First-principles data

r2SCAN+U predicts that MoMgBa₂O₆ in No. 225 has a computed minimum direct band gap of 2.60 eV. As measured, MoMgBa2O6 (Fm-3m) has a band gap of 2.7 eV (powder, diffuse reflectance). the Boltzmann equation for a metal (on r2SCAN's electron-phonon coupling, with PBEsol's spin-orbit correction) predicts that Hf₃SiC in No. 63 has a r2SCAN electron mean free path at 300 K, including any spin-orbit correction of 5.2 nm, a ρph(300 K) from r2SCAN with any SOC correction of 29.83 μΩ·cm, an electrical resistivity of a square nanowire 8 nm wide at 300 K (r2SCAN, with any SOC correction) of 24.6 μΩ·cm, a Drude momentum relaxation time of electrons at 300 K in r2SCAN, with any spin-orbit coupling correction included of 10.2 fs, a ratio of worst-direction to best-direction resistivity in r2SCAN, after any SOC correction of 2.68 and a lowest principal value of ρe-ph at 300 K from r2SCAN with any correction for spin-orbit interaction of 17.44 μΩ·cm. DFT-r2SCAN predicts that spinel ZnGa2O4 in Fd-3m has a lattice contribution to the thermal conductivity along a at 300 K (Boltzmann transport, r2SCAN functional) of 23.79 W/(m K), a κL along b at 300 K (r2SCAN, phonon BTE) of 23.79 W/(m K), a c-axis phonon thermal conductivity κph at T = 300 K (Boltzmann transport equation, r²SCAN meta-GGA) of 23.79 W/(m K), a Λ at κ_cum/κL = 0.5 (r2SCAN phonon BTE, 300 K) of 182.9 nm, a directionally averaged lattice thermal conductivity κl at 300 K for a monoisotopic composition (Peierls–Boltzmann equation, r2SCAN) of 24.17 W/(m K) and a four-phonon scattering fraction for heat-carrying modes at 300 K from the Boltzmann transport equation with r2SCAN of 4.2 %. Experimentally, it has a thermal conductivity of 22.1 W/(m K) (single crystal, 295 K, laser flash diffusivity). DFT-r2SCAN gives an Y₆C₂O₂N(101̄) slab in No. 12 an electron work function of 2.37 eV. r2SCAN+rVV10 predicts that an Ir₃Ni(111) slab in No. 139 has an E_surf of 3.12 J m-2. r2SCAN+U predicts that V₅Mg₈O₁₆ in No. 2 has a density ρ of 3.95 g/cc and an E_hull (compound itself excluded from the hull) of 67 meV per atom. Boltzmann equation in r2SCAN+rVV10 gives YBi3Te6 in R3m a ratio of coherence conductivity κc to total lattice thermal conductivity κL at 300 K (BTE with the r2SCAN functional) of 7.44 %, a mean fractional phonon linewidth at T = 300 K from r²SCAN Boltzmann transport calculations of 1.99 % and a BTE-calculated mean phonon thermal conductivity κph at 300 K using the r²SCAN functional of 1.45 W/(m K). DFT-r2SCAN predicts that TaNi5Cu2 in I4/mmm has a total magnetic moment per atom of 0.00 μB/atom. DFT-HSE06 predicts that Zn₃MgO₄ in No. 31 has a computed bandgap of 3.23 eV. In the lab, Mg0.25Zn0.75O (alloy, wurtzite, P63mc) shows a band gap of 3.8 eV (film, 300 K, optical absorption). r2SCAN+U predicts that alpha-quartz-type ferric orthophosphate has a total magnetic moment per atom of 0.00 μB/atom. Boltzmann equation in r2SCAN gives In2Si2O7 in C2/m a ratio of coherence conductivity κc to total lattice thermal conductivity κL at 300 K (BTE with the r2SCAN functional) of 2.78 %, a κL anisotropy (max/min) at 300 K from the r²SCAN phonon BTE of 1.39, a minimum principal component of κph(300 K) from the BTE at the r²SCAN level of 7.82 W/(m K), a mean fractional phonon linewidth at T = 300 K from r²SCAN Boltzmann transport calculations of 1.65 % and a Tr(κL)/3 (r2SCAN, T = 300 K) of 9.29 W/(m K). r2SCAN+D4 gives RhPtTe₃ in No. 166 a computed bandgap of 0.00 eV. Boltzmann equation in r2SCAN+rVV10 gives AlHg₂CuTe₄ in No. 82 (temperature: 300) a BTE-calculated mean phonon thermal conductivity κph at 300 K using the r²SCAN functional of 1.17 W/(m K), a minimum principal component of κph(300 K) from the BTE at the r²SCAN level of 1.12 W/(m K), a κL anisotropy (max/min) at 300 K from the r²SCAN phonon BTE of 1.12, a mean fractional phonon linewidth at T = 300 K from r²SCAN Boltzmann transport calculations of 4.29 % and a ratio of coherence conductivity κc to total lattice thermal conductivity κL at 300 K (BTE with the r2SCAN functional) of 5.91 %. phonons at Γ and the response to a field (r2SCAN+rVV10) gives I-copper tungsten selenide a total (electronic + ionic) dielectric constant passed to AMSET of 7.6 and an effective polar phonon energy of 26 meV. r2SCAN+rVV10, from the optical spectrum predicts that Ag₃TeSe₄ in No. 65 has a free-carrier plasma energy of 4.29 eV. DFT-HSE06 gives PbLa₂O in No. 129 a ΔHf of -1.95 eV/atom. r2SCAN+rVV10 gives BiRhMg in No. 136 a modulus of rigidity (G) of 44 GPa and a Young modulus of 113 GPa. DFT-r2SCAN predicts that a Ti₄C₃O(011̄8) slab in No. 166 has an E_surf of 1.66 J m-2. DFT-r2SCAN gives Al₂Zr₃N in No. 213 a density ρ of 5.64 g/cc, an E_hull (compound itself excluded from the hull) of 55 meV per atom, a cohesive energy per atom of 5.81 eV/atom and a D(EF) of 0.45 per eV per atom. anisotropic Eliashberg theory in r2SCAN gives Zr2SnN in P63/mmc an anisotropic Eliashberg Tc (r2SCAN) of 2.4 K. DFT-r2SCAN predicts that an AuThSi(101̄2) slab in No. 187 has an E_surf of 1.59 J m-2. DFT-HSE06 predicts that SnTb₂S₅ in No. 55 (remark: 4f levels left out) has a computed bandgap of 0.92 eV. r2SCAN+rVV10 predicts that La₂Si₃O₉ in No. 2 has an average volume per atom of 14.9 Å3/atom. r2SCAN+U predicts that LiMn16O32 in Pm has an average volume per atom of 11.1 Å3/atom. Boltzmann equation in r2SCAN, with Eu's mass set to 24 predicts that EuIr4In2Ge4 in I-42m (temperature: 300, mass of: Eu, mass: 24.0) (remark: without scattering by electrons or spins) has a κl,avg (300 K, BTE, r2SCAN, mass of one element modified) of 4.05 W/(m K), a largest principal value of the r2SCAN BTE lattice thermal conductivity tensor at 300 K with the mass of one element artificially altered of 4.60 W/(m K), a κ_lat along the lowest-conductivity axis (T = 300 K, BTE, r²SCAN, mass of one atomic species changed) of 3.78 W/(m K), a κ_lat anisotropy ratio (max/min) at 300 K from the r2SCAN phonon BTE with mass substitution on a single element of 1.22, an isotopically pure average lattice thermal conductivity at 300 K (r2SCAN, BTE, one element's mass changed) of 4.07 W/(m K) and a lattice thermal conductivity along the a axis at 300 K from the Boltzmann transport equation in r2SCAN with the atomic mass of one element changed of 3.78 W/(m K). DFT-r2SCAN predicts that a Nb₃Zr(001) slab in No. 71 has an E_surf of 2.06 J m-2. DFT-PBEsol gives Fe5Ir3 in Cmmm an average phonon-limited current spin polarization of 47 %, a maximum current spin polarization in any direction (electron–phonon scattering only) of 54 %, a magnitude of the average transport spin polarization (electron–phonon scattering only) of 47 % and an intrinsic (phonon-limited) resistivity along the easy transport direction at 300 K of 24.26 μΩ·cm. r2SCAN+rVV10 predicts that Ni₅Se₈ in No. 216 has a ΔHf of -0.34 eV/atom. r2SCAN+rVV10 predicts that a Na₂SiOS₂(210) slab in No. 36 has an E_surf of 0.38 J m-2. evGW0 gives SnTiO₄ in No. 65 a computed bandgap of 4.07 eV. DFT-r2SCAN gives the (21-32) surface of V5Si3N in P63/mcm an electron work function of 4.21 eV. DFT-HSE06 gives Pr₂PbSe₄ in No. 122 a ΔHf of -1.70 eV/atom.